DFT results

At the PBEsol+SOC level, Ni3In (P63/mmc) shows a density of states within about 0.4 eV of the Fermi level of 1.215 states/eV per atom, a largest spin moment on one atom of 0.167 μB and a largest orbital moment on one atom, in size of 0.013 μB.
At the rSCAN level, Nb4S7Te (#156) shows a density of states within about 0.4 eV of the Fermi level of 0.522 states/eV per atom.
At the DFT-PBEsol level, Hf6Mo2Pd3W (#65) (remark: doubtful: it relaxed to a cell whose proportions differ from the given one's by over 8%) shows a density of states within about 0.4 eV of the Fermi level of 0.678 states/eV per atom, a shear modulus (Hill average) of 64.15 GPa, a Young's modulus (Hill average) of 171.1 GPa, a highest zone-centre vibration of the computed cell of 206.4 cm⁻¹, an energy of mixing from Hf2MoPd and Hf2WPd in the P4/mmm structure of 0.609 meV/atom and a Poisson's ratio (Hill average) of 0.334.
According to TASK, AlHfPd2 (#139) has a density of states within about 0.4 eV of the Fermi level of 0.471 states/eV per atom.
At the DFT (LDA) level, Bi3Ga7NP3 (#160) shows a density of states within about 0.4 eV of the Fermi level of 0.197 states/eV per atom.
At the DFT-PBEsol level, W6Pb2GeP3 (Cmm2) shows a density of states within about 0.4 eV of the Fermi level of 0.524 states/eV per atom, a shear modulus (Hill average) of 100.6 GPa, a Young's modulus (Hill average) of 247.9 GPa, a highest zone-centre vibration of the computed cell of 392.8 cm⁻¹, an energy of mixing from W2GeP and W2PbP in the P4mm structure of 57.73 meV/atom and a Poisson's ratio (Hill average) of 0.232.
At the DFT-r2SCAN level, Nb4P3Rh4Sb (#215) (remark: doubtful: two programs disagree under PBEsol) shows a density of states within about 0.4 eV of the Fermi level of 0.824 states/eV per atom.
According to HSE06+D3(BJ), Hf3TeSe (Cmcm) has a density of states within about 0.4 eV of the Fermi level of 0.295 states/eV per atom and an energy of mixing from Hf3Te2 and Hf3Se2 in the I4/mmm structure of 22.05 meV/atom.
According to r2SCAN+rVV10, C6Nb5V (#164) has a density of states within about 0.4 eV of the Fermi level of 0.388 states/eV per atom.
Measurements on BFe2 (I4/mcm) find an ordered moment of 1.9 μB (tetragonal CuAl2-type, for Fe). According to WC, CuAl2-type BFe2 has a density of states within about 0.4 eV of the Fermi level of 0.829 states/eV per atom, a spin polarisation near the Fermi level of -14.66 % and a largest spin moment on one atom of 1.895 μB.
At the r2SCAN+SOC level, Bi3Ga5InP3 (#156) shows a density of states within about 0.4 eV of the Fermi level of 0.160 states/eV per atom.
At the DFT-PBEsol level, Al3Ga2O8 (#12) (ε_biax = -2% in the (010) plane) shows a density of states within about 0.4 eV of the Fermi level of 0.354 states/eV per atom, an energy relative to the unstrained cell of 8.419 meV/atom and a mean in-plane stress, positive in tension of -7.142 GPa.
Experimentally, Pt (Fm-3m) has a plasma energy of 5.15 eV (fcc, optical). At the DFT-PBEsol level, Pt shows a density of states within about 0.4 eV of the Fermi level of 1.514 states/eV per atom, a Drude plasma energy (mean over directions) of 8.896 eV and a resistivity times mean free path, ρλ (mean over directions) of 3.448 10⁻¹⁶ Ω m².
At the HISS level, La2MgNTl (#123) shows a density of states within about 0.4 eV of the Fermi level of 0.212 states/eV per atom.
At the DFT-HSE06 level, Al5Nb (#167) shows a density of states within about 0.4 eV of the Fermi level of 0.210 states/eV per atom.
At the HSE12s level, NbSi8W3 (#47) shows a density of states within about 0.4 eV of the Fermi level of 0.181 states/eV per atom.
At the r2SCAN+D3(BJ) level, ZrTiV2S8 (C2/m) shows a density of states within about 0.4 eV of the Fermi level of 0.395 states/eV per atom, a spin polarisation near the Fermi level of 81.08 %, a highest zone-centre vibration of the computed cell of 365.1 cm⁻¹ and a largest spin moment on one atom of 1.169 μB.
According to r2SCAN+D3(BJ), InSb (#63) (ε_biax = +1.2% in the (010) plane) has a density of states within about 0.4 eV of the Fermi level of 0.387 states/eV per atom.
According to DFT-PBEsol, Pd5RuSi4Ta2 (#139) has a density of states within about 0.4 eV of the Fermi level of 0.659 states/eV per atom, a shear modulus (Hill average) of 48.17 GPa, a Young's modulus (Hill average) of 134.4 GPa, a highest zone-centre vibration of the computed cell of 320.5 cm⁻¹, a Poisson's ratio (Hill average) of 0.395 and a longitudinal speed of sound in a polycrystal of 5.058 km/s.
At the DFT (LDA) level, Co3NiSc6Zn2 (#107) shows a density of states within about 0.4 eV of the Fermi level of 0.682 states/eV per atom and a largest spin moment on one atom of 0.000 μB.
At the optB86b-vdW level, Pt3S2Se2Te2 (#8) shows a density of states within about 0.4 eV of the Fermi level of 0.319 states/eV per atom.
According to optB88-vdW, InIr2SiSr2 (#99) has a density of states within about 0.4 eV of the Fermi level of 0.454 states/eV per atom.
According to optB88-vdW, Ti6Al3CN2 (C2/m) (on the lattice of Hf6Al3CN2) has a density of states within about 0.4 eV of the Fermi level of 0.694 states/eV per atom.
At the DFT-r2SCAN level, Al9CuTi2 (#164) shows a density of states within about 0.4 eV of the Fermi level of 0.385 states/eV per atom.